First-principles data

hexagonal K3Sb / CHGNet 0.3.0+D3(BJ) (machine-learned potential) (remark: without LO-TO splitting) / top zone-centre optical mode: 124 1/cm
wurtzite ZnS [P6_3mc], [11-20], [1-100] shear strain component = +2.4% / PET-OMat-S (machine-learned potential) (remark: without LO-TO splitting) / top zone-centre optical mode: 322 1/cm; vs lab value: unstrained ZnS (F-43m): highest zone-centre phonon 278 cm⁻¹ (at 16 K, by Raman scattering)
Si3C5 [P-43m] / GFN1-xTB (tight binding) (remark: without LO-TO splitting) / top zone-centre optical mode: 827 1/cm
VMoN2 [P-6m2], (0001) in-plane biaxial strain of +2%, no out-of-plane cell relaxation / MACE-MPA-0 (machine-learned potential) (remark: without LO-TO splitting) / top zone-centre optical mode: 537 1/cm
Pt3Cu [Pmmm], pressurized to 2.5 GPa / PET-MAD-S 1.6 (machine-learned potential) (remark: without LO-TO splitting) / top zone-centre optical mode: 204 1/cm
PbZnSe2 [P6_3mc] / LDA (remark: without LO-TO splitting) / top zone-centre optical mode: 248 1/cm
wurtzite CdTe [P6_3mc] / PET-OMAD-S+D3(BJ) (machine-learned potential) (remark: without LO-TO splitting) / top zone-centre optical mode: 156 1/cm; vs lab value: CdTe (F-43m): highest zone-centre phonon 141 cm⁻¹ (Raman scattering)
Cs2AuO4 [I4/mmm] / SevenNet-l3i5 (machine-learned potential) (remark: without LO-TO splitting) / top zone-centre optical mode: 645 1/cm
HfZr5N6 [Pmmm] / PET-OMat-S (machine-learned potential) (remark: without LO-TO splitting) / top zone-centre optical mode: 498 1/cm
Mo3CrN4 [P2/m] / SevenNet-0 (machine-learned potential) (remark: without LO-TO splitting) / top zone-centre optical mode: 615 1/cm
orthorhombic perovskite BaTiO3, +0.5% biaxial strain parallel to (001) / PBE (remark: without LO-TO splitting) / top zone-centre optical mode: 548 1/cm; vs lab value: unstrained BaTiO3 (Amm2): highest zone-centre phonon 532 cm⁻¹ (Raman scattering)
LiAg2Pb [Fm-3m] / PET-MAD-S 1.6 (machine-learned potential) (remark: without LO-TO splitting) / top zone-centre optical mode: 227 1/cm
CoNiCu [P3m1] / EAM (force field) (remark: without LO-TO splitting) / top zone-centre optical mode: 271 1/cm
SbTaO4 [I-4m2] / SevenNet-0 (machine-learned potential) (remark: without LO-TO splitting) / top zone-centre optical mode: 570 1/cm
SiGe [R-3m], (0001) in-plane biaxial strain of +1%, no out-of-plane cell relaxation / PET-MAD-S 1.6 (machine-learned potential) (remark: without LO-TO splitting) / top zone-centre optical mode: 461 1/cm; vs lab value: Si0.5Ge0.5 (diamond-type random alloy, Fd-3m): highest zone-centre phonon 490 cm⁻¹ (film, 300 K, Raman scattering)
GeSe2 [P-3m1] / optB88-vdW (remark: without LO-TO splitting) / top zone-centre optical mode: 257 1/cm
2H-SiC [P6_3mc] / PBE (remark: without LO-TO splitting) / top zone-centre optical mode: 817 1/cm; vs lab value: SiC (3-layer polytype, F-43m): highest zone-centre phonon 795 cm⁻¹ (Raman)
YAlN2 [P4/mmm] / PBEsol (remark: without LO-TO splitting) / top zone-centre optical mode: 610 1/cm
rutile (TiO2) / PBEsol (remark: without LO-TO splitting) / top zone-centre optical mode: 796 1/cm; vs lab value: highest zone-centre phonon 826 cm⁻¹ (rutile, B2g, highest Raman-active mode)
layered perovskite Cs3Sb2Br9 / PBE (remark: without LO-TO splitting) / top zone-centre optical mode: 198 1/cm; vs lab value: highest zone-centre phonon 210.9 cm⁻¹ (trigonal layered halide perovskite, powder, Raman scattering)
CaLi2 [I4/mmm] / PET-OMat-S (machine-learned potential) (remark: without LO-TO splitting) / top zone-centre optical mode: 307 1/cm
HgZnS2 [P6_3mc] / PBEsol (remark: without LO-TO splitting) / top zone-centre optical mode: 330 1/cm
BAlAsSb [P3m1] / PBE (remark: without LO-TO splitting) / top zone-centre optical mode: 576 1/cm
TaNbN2 [P4/mmm] / PET-MAD-S 1.6 (machine-learned potential) (remark: without LO-TO splitting) / top zone-centre optical mode: 428 1/cm